When ZrSe3 (P21/m) is measured, the optical gap is 1.2 eV (ZrSe3 type, optical absorption). At the TASK level, ZrSe3 (space group P21/m) (r2SCAN+rVV10 optimized structure) shows a theoretical band gap of 1.0 eV. At the r2SCAN+D3 level, tugarinovite (MoO2) shows a theoretical band gap of 0.0 eV. Experimentally, NdGaO3 (Pnma) has a band gap of 3.8 eV (single crystal). At the vdW-DF-cx level, NdGaO3 (space group Pnma) (remark: 4f levels left out) shows a theoretical band gap of 3.8 eV. When Ti3O5(OH)2 (layered trititanate, C2/m) is measured, the band gap is 3.65 eV (nanostructure, UV-vis diffuse reflectance). At the r2SCAN+D3 level, Ti3O5(OH)2 (space group C2/m) shows a theoretical band gap of 3.5 eV.